Computed values

We ran HSE06@PBE on YGaAl2O6 in R3 and found that its computed band gap is 5.78 eV.
When ScGaN2 in P2/m is calculated with PBE0, the computed band gap is 3.20 eV.
We ran PBE on a (100)-oriented surface of molybdenum iron phosphide MoFeP in Pnma, no. 62 (11.7 Å film) (remark: doubtful) and found that its computed band gap is 0.00 eV.
As measured, bulk AlPO4 (phase not stated) has an optical gap of 8.1 eV. We ran HSE06@PBE on the (001) surface of AlPO4 in P21 (4.5 Å film) and found that its computed band gap is 7.36 eV.
Experimentally, bulk Sb2SeTe2 (alloy, R-3m) has a band gap of 0.24 eV (300 K, infrared transmission). When a 2D form of Sb₂SeTe₂ in R3m, no. 160 (2 layers) is calculated with PBE0@PBE, the computed band gap is 1.05 eV.
We ran LDA on Si2N2O in Cmc21 and found that its computed band gap is 4.88 eV.
When Al₃As₂Sb in I-4m2, no. 119 is calculated with HSE06, the computed band gap is 1.86 eV.
When a (110)-oriented surface of Na₂BrF in P4/mmm, no. 123 (8.4 Å film) is calculated with rSCAN, the computed band gap is 5.16 eV.
When bulk HfO2 (phase not stated) is measured, the band gap is 5.55 eV. We ran HSE06@PBE on the (001) surface of rutile HfO2 in P42/mnm (14.6 Å film) and found that its computed band gap is 5.17 eV.
Experiment gives bulk CsAu (Pm-3m) an optical gap of 2.6 eV (optical absorption). We ran PBEsol on the (110) surface of CsCl-type CsAu in Pm-3m (15.5 Å film) and found that its computed band gap is 1.24 eV.
We ran HSE06@PBE on the (100) surface of Li2CaSiO4 in I-42m (12.6 Å film) and found that its computed band gap is 5.64 eV.
When the (11-20) surface of Cr3TaCN3 in P3m1 (6.9 Å film) is calculated with PBE (remark: doubtful), the computed band gap is 0.00 eV.